Calculated properties

Within r2SCAN, intermetallic Ba2AgAuBi2 (P-6m2) (uniaxial [0001] strain of -3%) is found to have a total energy per atom referenced to zero strain of 4.418 meV/atom and a uniaxial stress (tension positive) of -1.373 GPa. Within AM05, the barium sulfide BaS2 (C2/c) (remark: without LO-TO splitting) is found to have an ω_max(Γ) of 462 cm⁻¹. Measurements on BaS2 (C2/c) find a highest zone-centre phonon of 474 cm⁻¹ (nanostructure, Raman). Within CHGNet 0.3.0 (machine-learned potential), β-Cu2P2O7 (C2/m) (+0.5% (100) biaxial strain) (remark: not the ground state) is found to have an atomic volume of 12 Å3/atom. Experimentally, unstrained Cu2P2O7 (C2/m) has a volume of 10.91 Å³/atom (diffraction). B2 ZrRu (at a pressure of 2 GPa) was studied in PBEsol, where its atomic volume equals 17 Å3/atom. As measured, ZrRu (Pm-3m) at ambient pressure has a volume of 17.16 Å³/atom (diffraction). orthorhombic BaTiO3 (-1% (001) biaxial strain) was studied in PBE+U, where its calculated lowest direct bandgap equals 3.283 eV. When unstrained BaTiO3 (tetragonal, P4mm) is measured, the smallest direct gap is 3.05 eV (single crystal, 298 K, from k^2 extrapolation, optical absorption edge). Within PET-OMat-S (machine-learned potential), Fe2CoPtNi8 (Amm2) is found to have a lowest Γ-point phonon frequency excluding acoustic modes (imaginary reported as negative) of 86.49 cm⁻¹. Within PBE+D3(BJ), LaBiN2Br2 (Pmm2) is found to have a theoretical density of 5.780 g/cm³, a mean nearest-neighbour distance of 2.513 Å, a unit-cell parameter a of 3.951 Å, a unit-cell edge length b of 4.308 Å, a lattice parameter c of 9.040 Å and an average distance from the Bi site to its 4 nearest neighbors of 2.294 Å. Within LDA, cubic perovskite RbTaO3 is found to have a formation enthalpy of -2.9 eV per atom. Within PBEsol, intermetallic In5GaBi6 (P-4m2) is found to have an atomic volume of 28 Å3/atom. the hafnium titanium boride HfTiB4 (P6/mmm) (uniaxial [0001] strain of +1.2%) was studied in PBEsol, where its lowest Γ-point phonon frequency excluding acoustic modes (imaginary reported as negative) equals 223.5 cm⁻¹. Within PBE, the zirconium tantalum silicide ZrTaSi2 (Pmmm) (at a pressure of 4 GPa) is found to have a maximum first-shell Ta–neighbour separation r_max of 2.652 Å and a volume change of -2.679 %. Within HSE06@PBE, GeSi3 (Cm) (-3% biaxial strain in the (001) plane, other dimensions held) is found to have a calculated electronic band gap of 0.8 eV.